DFT results

BaTi6Ta3C6O6 (C2/m) by DFT (r2SCAN) → cell volume per atom 12.5 Å3/atom
Gd3CuO6 (P-1) by DFT (r2SCAN) → cell volume per atom 13.4 Å3/atom
RuSi31 (I-43m) by DFT (r2SCAN) → cell volume per atom 20.1 Å3/atom
Sr3Y8MnF32 (Pm) by r²SCAN0 → cell volume per atom 12.9 Å3/atom
CuInSe2 (P2/m) by r²SCAN+rVV10 → cell volume per atom 23.9 Å3/atom; vs experimental value: CuInSe2 (I-42d): volume = 24.24 Å³/atom (diffraction)
Mg2RhSn (P63/mmc) by DFT (r2SCAN) → cell volume per atom 19.2 Å3/atom
Sc6GeS5 (P6_322) by DFT-PBEsol → cell volume per atom 17.8 Å3/atom
Ni2As2O7 (P-3) by r²SCAN+rVV10 → cell volume per atom 10.4 Å3/atom; vs experimental value: Ni2As2O7 (P1): volume = 11.44 Å³/atom (295 K, diffraction)
ordered K1.5Li0.5Mo3Se4 (P-1) by r²SCANh → cell volume per atom 23.2 Å3/atom
CaCu5V2O12 (P2) by DFT (r2SCAN) → cell volume per atom 9.9 Å3/atom
Pr3AsO6 (Cmc2_1) by DFT (r2SCAN) → cell volume per atom 16.4 Å3/atom
RbZr2S3 (P-3m1) by DFT (r2SCAN) → cell volume per atom 21.9 Å3/atom
Sr2CuNi2GaTe2O12 (P-1) by r²SCAN+U → cell volume per atom 13.4 Å3/atom
K2SiAs2 (Ibam) by r²SCAN+rVV10 → cell volume per atom 29.0 Å3/atom
Ti2V4C5 (C2/m) by DFT (r2SCAN) → cell volume per atom 10.1 Å3/atom
Ca2TaN3 (C2/c) by DFT (r2SCAN) → cell volume per atom 15.8 Å3/atom